{"formula": "MgGa2S2Se2", "sg": "P1", "xc": "HSE06", "volume [Å³/atom]": 24.1}
{"formula": "AuRhGeSeS3", "sg": "C2/m", "xc": "r²SCAN", "volume [Å³/atom]": 19.2}
{"formula": "Pt2SeS", "sg": "P4/mmm", "xc": "PBEsol", "volume [Å³/atom]": 16.6}
{"formula": "silver(I) sulfide", "sg": "P2_12_12_1", "measured": "Ag2S (P21/c): volume 18.93 Å³/atom (diffraction)", "xc": "PET-OMAD-S (machine-learned potential)", "volume [Å³/atom]": 17.4}
{"formula": "La3Pd2CuAl3", "sg": "P-62m", "xc": "PBEsol", "volume [Å³/atom]": 21.0}
{"formula": "LaY4Ag", "sg": "P4/mmm", "xc": "MACE-MPA-0 (machine-learned potential)", "volume [Å³/atom]": 30.7}
{"formula": "InGa4ScN6", "sg": "Pmm2", "xc": "PBEsol", "volume [Å³/atom]": 12.4}
{"formula": "La5Se4S", "sg": "I4/mmm", "xc": "PBEsol", "volume [Å³/atom]": 26.7}
{"formula": "Zr5SeS3", "sg": "Cm", "xc": "PBEsol", "volume [Å³/atom]": 20.2}
{"formula": "Zr4Ti2NbBi", "sg": "Amm2", "xc": "vdW-DF3-opt2", "volume [Å³/atom]": 20.7}
{"formula": "Ba3PbO4", "sg": "Amm2", "xc": "r²SCAN+D3(BJ)", "volume [Å³/atom]": 20.3}
{"formula": "Y3Rh2Au3", "sg": "P-62m", "xc": "PET-OMAD-S (machine-learned potential)", "volume [Å³/atom]": 20.1}
{"formula": "zinc-blende magnesium selenide", "xc": "LDA", "volume [Å³/atom]": 25.9}
{"formula": "LaPtSiGe", "sg": "Amm2", "xc": "mBEEF", "volume [Å³/atom]": 19.9}
{"formula": "TaPbSeS", "sg": "C2/m", "xc": "PBEsol", "volume [Å³/atom]": 22.5}
{"formula": "Ag2Al", "sg": "Cm", "xc": "PET-MAD-S 1.6 (machine-learned potential)", "volume [Å³/atom]": 16.6}
{"formula": "VMoN2", "sg": "Pmm2", "xc": "PET-OMAD-S (machine-learned potential)", "volume [Å³/atom]": 9.1}
{"formula": "Pb2SnSSe2", "sg": "I4/mmm", "xc": "MACE-MPA-0 (machine-learned potential)", "volume [Å³/atom]": 28.6}
{"formula": "HfNbCSn", "sg": "P6_3mc", "xc": "r²SCAN", "volume [Å³/atom]": 16.5}
{"formula": "Ru5Ge", "sg": "P2/m", "xc": "PBEsol", "volume [Å³/atom]": 13.6}
{"formula": "HoFe2B2", "sg": "I4/mmm", "xc": "MACE-MPA-0 (machine-learned potential)", "volume [Å³/atom]": 12.3}
{"formula": "caesium silver bismuth iodide", "sg": "Fm-3m", "xc": "PET-MAD-S 1.6 (machine-learned potential)", "volume [Å³/atom]": 44.2}
{"formula": "Co4Ni2Al9", "sg": "R3", "xc": "r²SCAN", "volume [Å³/atom]": 13.4}
{"formula": "thallous fluoride", "sg": "Pbcm", "measured": "volume 21.68 Å³/atom (diffraction)", "xc": "r²SCAN+rVV10", "volume [Å³/atom]": 20.4}